Simulation summary

Measurements on Cu2V2O7 (Fdd2) find an ordered moment of 0.84 μB (for Cu, 5 K, neutron powder diffraction). At the r²SCAN+U level, Cu2V2O7 in P-1 shows a maximum local magnetic moment of 0.72 μB, a magnetisation μ_0M of 0.00 T and a min(E_non-FM) − E_FM of -4 meV per magnetic atom.

At the r2SCAN level, DyFe4Be in P6/mmm (remark: 4f moments left out) shows a maximum local magnetic moment of 2.66 μB, a magnetisation μ_0M of 1.21 T, a magnitude of the spin polarisation P at the Fermi energy of 48 % and a min(E_non-FM) − E_FM of 53 meV per magnetic atom.

At the r2SCAN level, BiCrTeO6 in P-31c shows a maximum local magnetic moment of 2.39 μB, a magnetisation μ_0M of 0.00 T and a min(E_non-FM) − E_FM of -8 meV per magnetic atom.

Experiment gives FeSn2 (I4/mcm) an ordered moment of 1.6 μB (tetragonal, for Fe, neutron diffraction). According to r2SCAN, CuAl2-type FeSn2 has a maximum local magnetic moment of 2.50 μB, a magnetisation μ_0M of 0.00 T, a magnitude of the spin polarisation P at the Fermi energy of 0.00 % and a min(E_non-FM) − E_FM of -63 meV per magnetic atom.

At the r2SCAN level, CsSmMnSe3 in Cmcm (remark: 4f moments left out) shows a maximum local magnetic moment of 4.16 μB, a magnetisation μ_0M of 0.00 T and a min(E_non-FM) − E_FM of -58 meV per magnetic atom.

According to r2SCAN, KBa12Ag5 in Immm (remark: the magnetic order is undecided) has a maximum local magnetic moment of 0.03 μB, a magnetisation μ_0M of 0.02 T and a magnitude of the spin polarisation P at the Fermi energy of 3 %.

According to r2SCAN, FeNi7 in Fm-3m has a maximum local magnetic moment of 3.13 μB, a magnetisation μ_0M of 1.09 T, a magnitude of the spin polarisation P at the Fermi energy of 67 % and a min(E_non-FM) − E_FM of 61 meV per magnetic atom.

When Ca4IrO6 (R-3c) is measured, the ordered moment is 0.42 μB (for Ir, taking the moments' arrangement from a calculation, at 4 K, by neutron diffraction, on a powder). According to r2SCAN, Ca4IrO6 in R-3c (remark: the magnetic order is undecided) has a maximum local magnetic moment of 0.46 μB, a magnetisation μ_0M of 0.08 T, a magnitude of the spin polarisation P at the Fermi energy of 100 % and a min(E_non-FM) − E_FM of 3 meV per magnetic atom.

According to PBEsol, Ni7Al in I4/mmm has a maximum local magnetic moment of 0.49 μB, a magnetisation μ_0M of 0.36 T, a magnitude of the spin polarisation P at the Fermi energy of 77 % and a min(E_non-FM) − E_FM of 15 meV per magnetic atom.

At the r2SCAN level, Fe5Al6 in Immm shows a maximum local magnetic moment of 2.47 μB, a magnetisation μ_0M of 0.00 T, a magnitude of the spin polarisation P at the Fermi energy of 0.00 % and a min(E_non-FM) − E_FM of -17 meV per magnetic atom.

According to r2SCAN, Tl2Ru2O7 in Fd-3m (remark: the magnetic order is undecided) has a maximum local magnetic moment of 1.11 μB and a magnetisation μ_0M of 0.00 T.

According to r2SCAN, Zr5Al3 in I4/mcm (remark: the magnetic order is undecided) has a maximum local magnetic moment of 0.37 μB, a magnetisation μ_0M of 0.18 T, a magnitude of the spin polarisation P at the Fermi energy of 32 % and a min(E_non-FM) − E_FM of 0.0 meV per magnetic atom.

According to r²SCAN+rVV10, TiFePd6 in P4/mmm (remark: the magnetic order is undecided) has a maximum local magnetic moment of 3.64 μB, a magnetisation μ_0M of 0.47 T, a magnitude of the spin polarisation P at the Fermi energy of 20 % and a min(E_non-FM) − E_FM of 6 meV per magnetic atom.

According to r²SCAN+U+rVV10, Li4Co3Ti3Sb2O16 in Cm has a maximum local magnetic moment of 2.59 μB, a magnetisation μ_0M of 0.00 T and a min(E_non-FM) − E_FM of -7 meV per magnetic atom.

According to r2SCAN, thiospinel Ni2CoS4 in Fd-3m has a maximum local magnetic moment of 1.89 μB, a magnetisation μ_0M of 0.08 T and a magnitude of the spin polarisation P at the Fermi energy of 52 %.

According to r2SCAN, Cu2NiO3 in Pmmn has a maximum local magnetic moment of 1.57 μB, a magnetisation μ_0M of 0.00 T and a min(E_non-FM) − E_FM of -105 meV per magnetic atom.

Measurements on FeGe (P6/mmm) find an ordered moment of 1.7 μB (for Fe, roughly). Measurements on FeGe (B20, P213) find a saturation moment per atom of 0.5 μB (bulk, field-saturated helimagnet). According to r2SCAN, hexagonal FeGe (remark: the magnetic order is undecided) has a maximum local magnetic moment of 2.34 μB, a magnetisation μ_0M of 0.00 T, a magnitude of the spin polarisation P at the Fermi energy of 0.00 % and a min(E_non-FM) − E_FM of -1 meV per magnetic atom.

At the r2SCAN level, HfFeGe in P-62m (remark: the magnetic order is undecided) shows a maximum local magnetic moment of 2.30 μB, a magnetisation μ_0M of 0.13 T, a magnitude of the spin polarisation P at the Fermi energy of 17 % and a min(E_non-FM) − E_FM of -72 meV per magnetic atom.

At the r²SCAN+U level, Mg2NiNb2O8 in C2/c (remark: the magnetic order is undecided) shows a maximum local magnetic moment of 1.71 μB, a magnetisation μ_0M of 0.16 T and a min(E_non-FM) − E_FM of 0.0 meV per magnetic atom.

According to r2SCAN, SrCaFeTaO6 in P21 has a maximum local magnetic moment of 3.92 μB, a magnetisation μ_0M of 0.00 T and a min(E_non-FM) − E_FM of -28 meV per magnetic atom.

At the r2SCAN level, ScCrC2 in Pmmn (remark: the magnetic order is undecided) shows a maximum local magnetic moment of 1.21 μB, a magnetisation μ_0M of 0.31 T, a magnitude of the spin polarisation P at the Fermi energy of 3 % and a min(E_non-FM) − E_FM of 4 meV per magnetic atom.

At the r2SCAN level, Y4CoCu3 in Pmm2 (remark: the magnetic order is undecided) shows a maximum local magnetic moment of 1.34 μB, a magnetisation μ_0M of 0.04 T, a magnitude of the spin polarisation P at the Fermi energy of 18 % and a min(E_non-FM) − E_FM of 1 meV per magnetic atom.

In experiments on Mn2CoAl (F-43m), the saturation moment per atom is 0.4875 μB (polycrystal, 5 K, SQUID). At the r2SCAN level, Mn2CoAl in F-43m shows a maximum local magnetic moment of 3.38 μB, a magnetisation μ_0M of 0.46 T, a magnitude of the spin polarisation P at the Fermi energy of 70 % and a min(E_non-FM) − E_FM of -111 meV per magnetic atom.

At the r2SCAN level, Sc6Zr2N in C2/c shows a maximum local magnetic moment of 0.23 μB, a magnetisation μ_0M of 0.18 T, a magnitude of the spin polarisation P at the Fermi energy of 6 % and a min(E_non-FM) − E_FM of 5 meV per magnetic atom.

According to r2SCAN, MnBO3 in C2/c has a maximum local magnetic moment of 3.27 μB, a magnetisation μ_0M of 0.00 T and a min(E_non-FM) − E_FM of -5 meV per magnetic atom.

At the r²SCAN+U level, PdV2O6 in P42/mnm shows a maximum local magnetic moment of 0.78 μB, a magnetisation μ_0M of 0.00 T and a min(E_non-FM) − E_FM of -20 meV per magnetic atom.

At the r2SCAN level, GdRu3B2 in P6/mmm shows a maximum local magnetic moment of 7.12 μB, a magnetisation μ_0M of 0.96 T, a magnitude of the spin polarisation P at the Fermi energy of 18 % and a min(E_non-FM) − E_FM of 35 meV per magnetic atom.

At the r²SCAN+U level, MnSn2O6 in Pbcn shows a maximum local magnetic moment of 2.60 μB, a magnetisation μ_0M of 0.00 T and a min(E_non-FM) − E_FM of -2 meV per magnetic atom.

At the r2SCAN level, LiSm2FeO6 in P2_1/c (remark: 4f moments left out) shows a maximum local magnetic moment of 2.37 μB, a magnetisation μ_0M of 0.00 T and a min(E_non-FM) − E_FM of -6 meV per magnetic atom.

At the r²SCAN+U level, LiV2O5 in Pmn2_1 shows a maximum local magnetic moment of 0.64 μB, a magnetisation μ_0M of 0.00 T and a min(E_non-FM) − E_FM of -16 meV per magnetic atom.

According to r2SCAN, hollandite-type KRu4O8 has a maximum local magnetic moment of 0.80 μB, a magnetisation μ_0M of 0.00 T, a magnitude of the spin polarisation P at the Fermi energy of 0.00 % and a min(E_non-FM) − E_FM of -65 meV per magnetic atom.

At the r2SCAN level, Sc6NiTe2 in P-62m (remark: the magnetic order is undecided) shows a maximum local magnetic moment of 0.06 μB, a magnetisation μ_0M of 0.04 T, a magnitude of the spin polarisation P at the Fermi energy of 19 % and a min(E_non-FM) − E_FM of 1 meV per magnetic atom.